potassium cobalt selenide K2Co3Se4 (Fmmm) by DFT-HSE06 => calculated band gap Eg 1.91 eV
cesium cobalt plutonium sulfide CsCoPu2S4 (Cmcm) by DFT-HSE06 => calculated band gap Eg 0.70 eV
LaPd5Al2 (I4/mmm) by DFT-r2SCAN => calculated band gap Eg 0.00 eV
thallium strontium manganese chloride Tl3SrMn2Cl9 (P-3m1) by DFT-HSE06 => calculated band gap Eg 4.72 eV
C11H12N4O8Zn2 (P-1) by r2SCAN+rVV10 => calculated band gap Eg 2.37 eV
lanthanum chromium triantimonide (LaCrSb3) (Pbcm) by DFT-HSE06 => calculated band gap Eg 0.00 eV; vs lab value: band gap 0 eV (metallic, no gap)
sodium molybdenum chloride NaMo6Cl13 (P-1) by DFT-HSE06 => calculated band gap Eg 3.56 eV
sodium thallium bromide NaTl2Br3 (Immm) by r2SCAN+rVV10 => calculated band gap Eg 2.57 eV
AgWAsO6 (P-31c) by DFT-r2SCAN => calculated band gap Eg 0.48 eV
ordered Hf0.5Ti1.5N (Amm2) by DFT-HSE06 => calculated band gap Eg 0.00 eV
KAu2SbS4 (I222) by DFT-HSE06 => calculated band gap Eg 1.69 eV
Ba3Zr2S7 (I4/mmm) by DFT-HSE06 => calculated band gap Eg 1.24 eV; vs lab value: Ba3Zr2S7 (P42/mnm): band gap 1.28 eV (single crystal, 295 K, photoluminescence peak)